Computed values

Compound & Symmetry & Case & Functional & Remark & Result & measured \\
\hline
LuTaO4 & P2/c & - & PET-OMAD-S (machine-learned potential) & - & volume 12.5 Å3/atom & volume 11.92 Å³/atom (diffraction) \\
CsErSe4 & P4/nbm & +0.8% uniaxial strain along [001] & GGA-PBEsol & not the ground state & density of states N(E) averaged over approximately E$_{F}$ ± 0.4 eV 0.886 states/eV per atom; degree of spin polarisation around E$_{F}$ -80.21 %; largest atomic spin magnetic moment 2.635 μ_B; strain-induced change in total energy 0.380 meV atom⁻¹; uniaxial stress (+ tensile, − compressive) 0.438 GPa & - \\